Computed values

[HSE] CoMn2Ni (space group P4/mmm), lattice fixed to that of CoPt2Ni (remark: without LO-TO splitting): ω_max(Γ) = 276 cm⁻¹
[EAM (force field)] TiPtAl (space group P63/mmc): volume per atom = 16.5 Å^3/atom
[PET-OMAD-S (machine-learned potential)] alpha-WO3 (space group P4/ncc): lowest optical phonon frequency at Γ (imaginary shown as negative) = -38.68 cm⁻¹
[TM] C15 ZrCo2 (space group Fd-3m): volume per atom = 13.3 Å^3/atom; vs expt.: volume = 13.89 Å³/atom (diffraction)
[GGA-PBEsol] Ba2P (space group I4/mmm) (remark: doubtful): near-Fermi-level density of states (DOS, window half-width ≈ 0.4 eV) = 0.577 states/eV per atom
[PET-OMat-S (machine-learned potential)] InHfSb (space group P4/nmm): lowest optical phonon frequency at Γ (imaginary shown as negative) = 70.23 cm⁻¹
[PET-OMAD-S (machine-learned potential)] Sc2RuNi (space group Fm-3m): isotropic aggregate VP = 5.403 km/s, isotropic aggregate VS = 2.741 km/s, ΘD (elastic) = 367.0 K
[r²SCAN] Li2GeN2 (space group I4/mmm): me* = 0.43 m_0